PET-OMAD-S+D3(BJ) (machine-learned potential) run on rhombohedral KNbO3 (space group R3m), +1% uniaxial strain along [1-100] (remark: doubtful: the cells may differ in a second way, such as a distortion that only some of them made, so their differences needn't come from the stated change) finished: energy relative to the unstrained cell = -0.011 meV/atom, uniaxial stress, positive in tension = 1.092 GPa
SevenNet-0 (machine-learned potential) run on tetragonal ordered Ti0.5Zr0.5Zn (space group P4/mmm, tetragonal) (remark: without LO-TO splitting) finished: highest zone-center phonon = 191 cm-1
PET-MAD-S 1.6+D3(BJ) (machine-learned potential) run on MgThBr6 (space group C2/m) finished: volume = 33 Å³/atom
DFT (PBEsol) run on monoclinic YInNb2O8 (space group P2, monoclinic) finished: mean electronic relative permittivity = 5.121, long-wavelength refractive index (mean over directions) = 2.263
hybrid DFT (HSE06) run on tetragonal NbRhAl2 (space group P4/mmm, tetragonal) finished: formation energy = -0.9 eV/atom
M05 run on Al6PAs2Sb3 (space group P3m1), -0.75% biaxial strain in the (0001) plane finished: calculated smallest direct gap = 1.617 eV
DFT (r2SCAN) run on Rh2O3(II)-type In2O3, under biaxial strain of +3% in the (010) plane finished: energy relative to the unstrained cell = 19.31 meV/atom, mean in-plane stress, positive in tension = 8.008 GPa
GAM run on Hg3PbSe4 (space group P-43m) finished: bulk modulus = 31 GPa
r²SCAN+SOC run on orthorhombic Sr2OIBr (space group Ima2, orthorhombic) finished: calculated band gap = 4.0 eV
hybrid DFT (HSE06) run on monoclinic Mg2Hg2ZnS5 (space group Cm, monoclinic) finished: elastic Debye temperature = 247.6 K
PET-OMAD-S (machine-learned potential) run on tetragonal ordered BeSe0.4Te0.6 (space group I-4m2, tetragonal) (remark: without LO-TO splitting) finished: highest zone-center phonon = 565 cm-1
r²SCAN+D3(BJ)-ATM run on orthorhombic InTaO4 (space group Cmmm, orthorhombic), applied [010]–[100] shear of +3% finished: lowest optical phonon at the zone centre (negative if imaginary) = 29.43 cm⁻¹, mean electronic relative permittivity = 4.591, long-wavelength refractive index (mean over directions) = 2.143
DFT (PBEsol) run on orthorhombic Rh2CuSi (space group Immm, orthorhombic) finished: density of states within about 0.4 eV of the Fermi level = 0.465 states/eV per atom
SevenNet-0+D3(BJ) (machine-learned potential) run on calcite CaCO3 (space group R-3c, rhombohedral), at a pressure of 7.5 GPa finished: volume = 11 Å³/atom [measured: CaCO3 (R-3c) at ambient pressure: volume 12.14 Å³/atom (diffraction)]
DFT (PBEsol) run on tetragonal Sc4Ru3In (space group P4/mmm, tetragonal) finished: calculated band gap = 0.0 eV
DFT (PBEsol) run on cubic AlPO4 (space group F-43m, cubic), lattice parameters set to AlVO4 values finished: calculated smallest direct gap = 4.146 eV
SevenNet-0 (machine-learned potential) run on tetragonal ScNi2Si2 (space group I4/mmm, tetragonal) finished: lowest optical phonon at the zone centre (negative if imaginary) = 127.1 cm⁻¹
DFT (r2SCAN) run on orthorhombic CrB4 (space group Pnnm, orthorhombic) finished: formation energy = -0.3 eV/atom
DFT (r2SCAN) run on rhombohedral InGa3P3Sb (space group R3m, rhombohedral) (remark: doubtful: the gap is so narrow that the bands may be crossed or inverted) finished: calculated band gap = 0.0 eV
MACE-MPA-0 (machine-learned potential) run on orthorhombic Ni2InSn (space group Cmcm, orthorhombic) finished: formation energy = -0.1 eV/atom
DFT (PBEsol) run on hexagonal YRuAl (space group P-62m, hexagonal) finished: elastic constant C33 = 157.4 GPa, elastic constant C44 = 57.41 GPa, Poisson's ratio (Hill average) = 0.344, longitudinal speed of sound in a polycrystal = 5.175 km/s, transverse speed of sound in a polycrystal = 2.526 km/s, elastic Debye temperature = 319.9 K
B3LYP run on hexagonal NaVI3 (space group P6_3/mmc, hexagonal) (remark: not the ground state) finished: largest spin moment on one atom = 2.821 μB
hybrid DFT (HSE06) run on tetragonal AgZnVO4 (space group I-4, tetragonal), under biaxial strain of -0.8% in the (100) plane (remark: without LO-TO splitting) finished: highest zone-center phonon = 891 cm-1
DFT (PBEsol) run on orthorhombic In2GaAl2N5 (space group Imm2, orthorhombic) finished: volume = 12 Å³/atom
rVV10 run on triclinic PtSe6Br2 (space group P-1, triclinic) finished: volume = 27 Å³/atom
HSE06+D3(BJ) run on monoclinic AgGeSeS2 (space group C2/m, monoclinic), under biaxial strain of +3% in the (001) plane finished: density of states within about 0.2 eV of the Fermi level = 0.412 states/eV per atom, energy relative to the unstrained cell = 7.166 meV/atom, mean in-plane stress, positive in tension = 1.697 GPa
PET-OMat-S (machine-learned potential) run on SrCo2Al9 (space group P6/mmm) finished: volume = 18 Å³/atom
DFT (r2SCAN) run on Ti3Pt3Sn2Si (space group P3m1) finished: lowest optical phonon at the zone centre (negative if imaginary) = 68.43 cm⁻¹, mean lattice thermal conductivity at 300 K = 12.73 W/(m K), lattice thermal conductivity across the c axis at 300 K = 13.44 W/(m K), lattice thermal conductivity along the c axis at 300 K = 11.32 W/(m K), mean lattice thermal conductivity at 300 K with a single isotope of each element = 12.94 W/(m K)
DFT (LDA) run on monoclinic CoTlSi (space group P2_1/m, monoclinic) finished: lowest optical phonon at the zone centre (negative if imaginary) = 57.35 cm⁻¹
DFT (PBEsol) run on tetragonal FeRh2In (space group P4/mmm, tetragonal), at a pressure of 3 GPa finished: lowest optical phonon at the zone centre (negative if imaginary) = 139.1 cm⁻¹
DFT (PBEsol) run on hexagonal TiGe (space group P-6m2, hexagonal) finished: volume = 21 Å³/atom
DFT (LDA) run on orthorhombic In4AlSbP4 (space group Imm2, orthorhombic) finished: volume = 26 Å³/atom